Computed values

LaPtInSi2 (Pmm2) (+1% uniaxial strain along [100]) was studied in DFT-PBE, where its volume equals 20.7 Å³ per atom.
O4 Sc1 Ta1 (Pc) ((010)-plane biaxial strain: -2%) was studied in SevenNet-0 (machine-learned potential), where its volume equals 10.9 Å³ per atom.
Ga1 Nb1 O7 Sr3 (I4mm) ((001)-plane biaxial strain: +1%) was studied in DFT-PBEsol, where its volume equals 13.5 Å³ per atom.
Within DFT-r2SCAN, C1 Hf2 N3 Ti6 (C2/m) is found to have a volume of 13.3 Å³ per atom.
Within MACE-MPA-0 (machine-learned potential), ordered Hf$_{0.75}$Zr$_{0.25}$O$_{2}$ (Cmmm) is found to have a volume of 11.0 Å³ per atom.
Within CHGNet 0.3.0 (machine-learned potential), Hf2 O6 Ti1 (P$\bar{3}$m1) (at 10 GPa) is found to have a volume of 10.0 Å³ per atom.
Within MACE-MPA-0 (machine-learned potential), Cu3 In1 O2 (R$\bar{3}$m) (remark: doubtful: it relaxed to a cell whose proportions differ from the given one's by over 8%) is found to have a volume of 16.0 Å³ per atom.
Co1 Fe1 Ni2 (Fm$\bar{3}$m) was studied in DFT-PBEsol, where its volume equals 10.8 Å³ per atom.
Within PBE+D3(BJ), C1 S2 Ti2 (I4/mmm) (at 2 GPa) is found to have a volume of 15.9 Å³ per atom.
Within MACE-MPA-0 (machine-learned potential), rhombohedral Ba$_{2}$BiTaO$_{6}$ (uniaxially strained by -1% along [1$\bar{1}$00]) (remark: doubtful: the cells may differ in a second way, such as a distortion that only some of them made, so their differences needn't come from the stated change) is found to have a volume of 16.3 Å³ per atom.
Within SevenNet-0 (machine-learned potential), Sn5Ga3 (R-3m) (remark: doubtful: it relaxed to a cell whose proportions differ from the given one's by over 8%) is found to have a volume of 25.3 Å³ per atom.
Cd3 Pb2 Se6 Zn1 (P4/mmm) (at 1 GPa) was studied in DFT-PBEsol, where its volume equals 23.4 Å³ per atom.
ZrSi2O6 (C222) was studied in rigid-ion Morse (force field), where its volume equals 17.7 Å³ per atom.
Ge1 S1 (F$\bar{4}$3m) was studied in rev-vdW-DF2, where its volume equals 27.8 Å³ per atom. Experimentally, Ge1 S1 (Pnma) has a volume of 20.48 Å³/atom (diffraction).
O4 Si1 Ti1 (F$\bar{4}$3m) was studied in DFT-PBEsol, where its volume equals 20.5 Å³ per atom.
Within PET-OMAD-S+D3(BJ) (machine-learned potential), Hf2 S10 Sn1 Zr2 (P$\bar{3}$m1) ((0001)-plane biaxial strain: +0.75%) is found to have a volume of 20.7 Å³ per atom.
Co1 Ge3 Sc2 Tm1 (C2/m) was studied in DFT-PBE, where its volume equals 18.5 Å³ per atom.
ordered Sn$_{1.5}$Ge$_{1.5}$N$_{4}$ (R3) ((0001)-plane biaxial strain: -0.8%) was studied in DFT-PBE, where its volume equals 13.3 Å³ per atom.
Within rigid-ion Morse (force field), GeO2 (C2) is found to have a volume of 22.4 Å³ per atom. Experiment gives GeO2 (P42/mnm) a volume of 9.22 Å³/atom (diffraction).
Within DFT-PBE, ε-Ag$_{3}$Sn ((001)-plane biaxial strain: -0.75%) is found to have a volume of 19.3 Å³ per atom. In experiments on unstrained Ag3Sn (Pmmn), the volume is 18.49 Å³/atom (diffraction).
Co1 K1 O2 Tl1 (C2/c) was studied in PBE+U, where its volume equals 25.8 Å³ per atom.
Within SevenNet-0 (machine-learned potential), Cd1 H6 Hf3 O4 (Fm$\bar{3}$m) (at 12 GPa) is found to have a volume of 9.7 Å³ per atom.
Se8 Si1 Ti3 (C2/m) ((100)-plane biaxial strain: -2.4%) was studied in PET-OMat-S (machine-learned potential), where its volume equals 21.3 Å³ per atom.
Nb1 S7 Se1 W3 (Pm) (uniaxially strained by -0.75% along [010]) was studied in GFN1-xTB (tight binding), where its volume equals 16.9 Å³ per atom.
In1 Y1 Zn1 (Imma) (uniaxially strained by -3% along [010]) was studied in revPBE, where its volume equals 22.6 Å³ per atom.
Within PET-OMat-S (machine-learned potential), Al1 Cu3 (P4/mmm) (uniaxially strained by -1.5% along [001]) is found to have a volume of 12.4 Å³ per atom.
Within optB86b-vdW, Na2CdSn (P63/mmc) is found to have a volume of 27.1 Å³ per atom. Measurements on it find a volume of 27.25 Å³/atom (diffraction).
Within MACE-MPA-0 (machine-learned potential), Fe3 Mn1 (Pm$\bar{3}$m) ((001)-plane biaxial strain: +0.5%) is found to have a volume of 11.0 Å³ per atom.
Hf1 N3 Nb1 Zr1 (Imm2) (uniaxially strained by +2% along [100]) was studied in DFT-PBEsol, where its volume equals 11.3 Å³ per atom.
Ag2 Ge1 Pb1 Se4 (Ama2) was studied in DFT-r2SCAN, where its volume equals 25.7 Å³ per atom.
Within PW91, Bi1 Mg2 (Fm$\bar{3}$m) is found to have a volume of 30.2 Å³ per atom.
Within PET-OMat-S+D3(BJ) (machine-learned potential), Li2 Nb1 O6 Ta1 (R3) (uniaxially strained by -1.2% along [11$\bar{2}$0]) is found to have a volume of 10.6 Å³ per atom.